First-principles data

Task: estimate the PBEsol result for GaIn3As3P at +0.5% strain.
Answer: formation enthalpy from the binaries 33.9 meV atom⁻¹

Task: estimate the VASP and PySCF (embedded CASSCF) result for Cs2LiScF6:Cr³⁺ under a pressure of 4 GPa.
Answer: ²E level 2.441 eV, Stokes shift of the quartet T2 excited state 0.358 eV and emission energy 1.417 eV

Task: estimate the a calculation of Ce³⁺'s light (PBEsol ΔSCF and a learned potential's force constants) result for KYSiS4 (P2_1).
Answer: width per band of the emission doublet of trivalent cerium at 300 K 233 meV

Task: estimate the VASP (PBEsol with hybrid band edges) result for GaAs:Zn (N_Zn = 10^19.2 cm⁻³, T_growth = 800 °C, anion share = 0.94) (remark: in holes, at the solubility limit).
Answer: log₁₀(doping limit/cm⁻³) 19.93

Q: What does VASP (PBEsol with hybrid band edges) give for BAs:Be (N_Be = 10^19.6 cm⁻³, T_growth = 900 °C, anion share = 0.5) (remark: in holes, at the solubility limit)?
A: The log₁₀(doping limit/cm⁻³) is 19.22.

Q: What does HSE (25% exact exchange in Si, 33% in Ge) defect energies with mass action give for germanium (dopant: gallium, concentration: 10^20.4 atoms/cm³, growth temperature: 900 °C) (remark: in holes, at the solubility limit)?
A: The log₁₀(doping limit/cm⁻³) is 20.72.

Experiment gives Cd(IO3)2 (phase not stated) a density of 6.48 g/cm³ (298 K).
Task: estimate the r²SCAN+rVV10 result for Cd(IO3)2 (Fdd2).
Answer: ρ_calc 5.78 g cm⁻³, energy relative to competing phases 57 meV atom⁻¹ and E_coh 2.97 eV/atom

Q: What does r²SCAN+rVV10 give for PrBiOSe2 (P4/nmm) (remark: 4f moments left out)?
A: The net magnetization is 0.00 Bohr magnetons per atom.

Q: What does r²SCAN+rVV10 give for PdTlPbBi (Cmc21) (no spin)?
A: The enthalpy of formation is -0.13 eV/atom.

Q: What does HSE06 give for lead platinum iodide (Pb6PtI14) (P-1)?
A: The theoretical minimum direct band gap is 2.26 eV.

Task: estimate the r²SCAN+rVV10 result for rubidium potassium zirconium oxide (RbKZrO3) (Cc).
Answer: ρ_calc 3.97 g cm⁻³, energy relative to competing phases 18 meV atom⁻¹ and E_coh 5.43 eV/atom

Q: What does r2SCAN give for LaNdAl6 (P-6m2) (remark: 4f moments left out)?
A: The net magnetization is 0.00 Bohr magnetons per atom.

Q: What does the study of adsorption in HSE06 (starting from r²SCAN+rVV10's structures) give for the (01-12) surface of ErLuCl6 (R-3)?
A: The HSE06 adsorption energy of CO is -0.47 eV.

Q: What does r2SCAN give for Pd8Sn2As (P4/mmm)?
A: The ρ_calc is 10.89 g cm⁻³, the energy relative to competing phases is -5 meV atom⁻¹, the E_coh is 4.33 eV/atom and the DOS at the Fermi level is 0.41 per eV per atom.

Q: What does PBEsol give for 1.4 µm of InP, doped to 1.5e16 cm⁻³?
A: The formation enthalpy from the binaries is 0.0 meV atom⁻¹.

Q: What does r2SCAN give for SrY2S4 (Fd-3m)?
A: The net magnetization is 0.00 Bohr magnetons per atom.